DFT results

| Compound | Symmetry | System | Method | Remark | Result | measured |
|---|---|---|---|---|---|---|
| CoNi3Cu2 | P3m1, no. 156 | (11-20) surface plane, thickness t = 6.2 Å | r²SCAN+rVV10 | - | net magnetic moment μ 0.69 μ_B/atom | - |
| Hf2WIrO8 | Cmmm, no. 65 | neutral interstitial B atom, 24-atom host supercell | optB86b-vdW | doubtful | total spin magnetic moment of the cell 0.089 Bohr magnetons; highest spin moment of any atom 0.032 Bohr magnetons | - |
| SrPtPd2As | C2/m, no. 12 | substitutional Mg impurity at the Sr site, substituted fraction x = 1/6 | PET-MAD-S 1.6 (machine-learned potential) | - | substitution energy E_sub 1.76 eV | - |
| InBiO2 | P6_3/mmc, no. 194 | (10-10) surface plane, thickness t = 11.6 Å | hybrid DFT (HSE06) | - | calculated bandgap 0.00 eV | - |
| CeRuSn | C2/m, no. 12 | (001) surface plane, thickness t = 4.8 Å | DFT (PBEsol) | - | calculated bandgap 0.00 eV | - |
| Mg2NiS3O | Amm2 | - | DFT (PBEsol) | - | E_form -1.08 eV/atom | - |
| Hg2Zn2SeTe3 | P-4m2, no. 115 | substitutional As impurity at the Te site (next to 2 Hg and 2 Zn), substituted fraction x = 1/12 | hybrid DFT (HSE06) | doubtful: it includes the strain energy of another functional's geometry | substitution energy E_sub 1.28 eV | - |
| RhTeBr | C2/m, no. 12 | freestanding sheet, 3L | r²SCAN+D3(BJ)-ATM | - | conduction-band effective mass 0.35 mₑ | - |
| ScCuSe2 | P3m1 | (11-20) surface, 7.8 Å film | hybrid DFT (HSE06) | - | calculated Eg (direct) 2.325 eV | - |
| Ag12Zn3Ga | P4/mmm | neutral Zn vacancy (site 2 of 2), 32-atom cell | DFT (r2SCAN) | - | average DOS within approximately ±0.4 eV of the Fermi level 0.262 states/eV per atom | - |
| Cu2P | - | (111) thin film, ~12 Å thick, outermost Cu replaced by Au | DFT (r2SCAN) | - | workfunction 4.57 eV | - |
| TiNbCo5Al | P4/mmm | neutral Nb-on-Ti antisite, 32-atom cell, from the pure elements | DFT (r2SCAN) | - | formation enthalpy 1.21 eV | - |
| alpha-NbO2 | I41/a | neutral H interstitial, 48-atom cell, O-rich | hybrid DFT (HSE06) | doubtful: it includes the strain energy of another functional's geometry | formation enthalpy 1.24 eV | - |
| HfTa2MoC3 | R3m, no. 160 | (11-20) surface plane, thickness t = 6.2 Å | r²SCAN+SOC | - | workfunction 3.77 eV | - |
| Zr2Ni2Ag | P4/mbm, no. 127 | - | DFT (r2SCAN) | - | average DOS within approximately ±0.4 eV of the Fermi level 0.715 states/eV per atom | - |
| Ba3Cr2S6 | R-3c, no. 167 | substitutional Sr impurity at the Ba site, substituted fraction x = 1/12 | hybrid DFT (HSE06) | not the ground state; doubtful: it includes the strain energy of another functional's geometry | substitution energy E_sub 0.25 eV | - |
| LiLa2O3H | Immm, no. 71 | (010) surface plane, thickness t = 7.5 Å | MACE-MPA-0 (machine-learned potential) | - | surface energy σ 0.81 J/m² | - |
| Ru4Ir4Co | I4/mmm, no. 139 | neutral Co-on-Ru antisite defect, 27-atom host supercell | DFT (PBEsol) | - | average DOS within approximately ±0.4 eV of the Fermi level 1.024 states/eV per atom | - |
| Ag4Cu | P4/nmm | (110) surface, 8.1 Å film | r²SCAN+D3(BJ) | - | surface energy σ 1.45 J/m² | - |
| NbW4S5Se5 | - | freestanding sheet | hybrid DFT (HSE06) | doubtful | workfunction 5.76 eV | - |
| Fe3Ga | - | (10-10) thin film, ~13 Å thick, outermost Fe replaced by Ni | BEEF-vdW | - | workfunction 4.84 eV | - |
| Mn2HfWO8 | Cmmm, no. 65 | - | r²SCAN+rVV10 | not the ground state | E_form -2.59 eV/atom | - |
| HfAg3 | P4/nmm | - | DFT (PBEsol) | - | lowest optical-branch frequency at the BZ center (negative for an imaginary mode) 55.46 cm⁻¹ | - |
| PtAg2 | - | (10-11) thin film, slab thickness ca. 11 Å, Miller indices {511} in the underlying cubic lattice, Pd substitution at the outermost Ag positions | DFT (PBEsol) | - | workfunction 5.15 eV | - |
| Pd4Cu3Ga2 | - | (10-10) film, about 7 Å thick (on the ordered crystal's own axes) | HISS | - | calculated bandgap 0.00 eV | - |
| MgGa | Cmcm, no. 63 | - | PET-MAD-S 1.6 (machine-learned potential) | - | average volume per atom 19.7 A^3/atom | MgGa (I41/a): volume 19.16 Å³/atom (diffraction) |
| Ba3PdPt2Mn3Ga3 | Cm, no. 8 | - | hybrid DFT (HSE06) | - | average DOS within approximately ±0.4 eV of the Fermi level 0.374 states/eV per atom; spin polarization around the Fermi energy 14.75 %; highest spin moment of any atom 4.282 Bohr magnetons | - |
| Nb13Rh3 | Amm2, no. 38 | substitutional Au impurity at the Rh site (next to 12 Nb and 2 Rh), substituted fraction x = 1/6 | DFT (r2SCAN) | - | lattice parameter a 6.570 Å; b-axis lattice constant 9.226 Å; unit-cell parameter c 9.117 Å; mean dopant-site bond length (CN = 14) 3.032 Å; lattice volume change on a per-atom basis 0.626 % | - |
| PdAuIn2 | P4/mmm | - | DFT (r2SCAN) | - | average volume per atom 18.7 A^3/atom | - |
| InGa5Sb6 | P3m1, no. 156 | neutral missing Sb atom (site 1 of 6), 36 atoms per supercell, pure elements as reference | DFT (PBEsol) | doubtful | formation enthalpy 2.56 eV | - |
| CaMg8Rh4 | C2/m, no. 12 | neutral Mg-on-Rh antisite defect, 26 atoms per supercell, pure elements as reference | PET-OMAD-S (machine-learned potential) | - | formation enthalpy 1.06 eV | - |
| Pd8CuGe2 | Immm, no. 71 | (001) surface plane, thickness t = 17.2 Å | SOGGA | - | workfunction 4.94 eV | - |